DFT results

DFT (PBE) run on SrMn2As2 (P-3m1) (remark: not the ground state) finished: electronic density of states near the Fermi level (within about 0.2 eV) = 1.085 states/eV per atom, near-EF spin polarization = -46.41 %, highest spin magnetic moment among all atomic sites = 3.332 μB [lab value: SrMn2As2 (trigonal CaAl2Si2-type, P-3m1): ordered moment = 3.6 μB (for Mn, neutron diffraction)]
revTPSS run on K2BiNbO6 (P4/mmm) (remark: doubtful) finished: electronic density of states near the Fermi level (within about 0.2 eV) = 0.122 states/eV per atom
AM05 run on CrMoN2 (P63/mmc) (remark: doubtful) finished: electronic density of states near the Fermi level (within about 0.2 eV) = 0.593 states/eV per atom
DFT (PBE) run on RuCo7 (Cmm2) finished: electronic density of states near the Fermi level (within about 0.2 eV) = 1.179 states/eV per atom, near-EF spin polarization = -19.68 %, highest spin magnetic moment among all atomic sites = 1.771 μB
DFT (PBEsol) run on WGeSi (I4mm), ε_biax = -3% in the (001) plane finished: electronic density of states near the Fermi level (within about 0.2 eV) = 0.206 states/eV per atom, average Fermi velocity = 5.129 10⁵ m/s, strain energy Es = 42.20 meV atom⁻¹, average in-plane stress (tensile positive) = -16.10 GPa
WC run on PdCoOSe (R3m) finished: electronic density of states near the Fermi level (within about 0.2 eV) = 0.659 states/eV per atom, average Fermi velocity = 2.076 10⁵ m/s
DFT (PBEsol) run on MgSn2Cd2S5 (Imm2), +1.6% biaxial strain in the (010) plane, other dimensions held finished: electronic density of states near the Fermi level (within about 0.2 eV) = 0.136 states/eV per atom, strain energy Es = 5.226 meV atom⁻¹, average in-plane stress (tensile positive) = 2.585 GPa
DFT (LDA) run on germanium(IV) sulfide (P63/mmc) finished: electronic density of states near the Fermi level (within about 0.2 eV) = 0.381 states/eV per atom, relative energy vs. the I-42d polymorph = 341.4 meV atom⁻¹
LAK run on Hf2TiC3 (P-3m1), ε_biax = +1.5% in the (0001) plane finished: electronic density of states near the Fermi level (within about 0.2 eV) = 0.121 states/eV per atom
DFT (PBE) run on B1 hafnium monocarbide finished: electronic density of states near the Fermi level (within about 0.2 eV) = 0.141 states/eV per atom, G_Hill = 183.1 GPa, aggregate Young's modulus Y (VRH) = 438.2 GPa, C11 = 512.0 GPa, C12 = 104.8 GPa, C44 = 170.7 GPa [lab value: shear modulus = 193 GPa (B1 NaCl), Young's modulus = 464 GPa, C11 = 500 GPa, C12 = 114 GPa (B1 NaCl, 298 K), C44 = 180 GPa]
DFT (LDA) run on SrCaAl2O6 (P4/mmm), under uniaxial strain of +1.5% in the [001] direction finished: electronic density of states near the Fermi level (within about 0.2 eV) = 0.644 states/eV per atom
DFT (PBE) run on WOS (Cmmm), under uniaxial strain of +2% in the [100] direction finished: electronic density of states near the Fermi level (within about 0.2 eV) = 0.325 states/eV per atom, strain energy Es = 6.654 meV atom⁻¹, σ (uniaxial, tension positive) = 7.388 GPa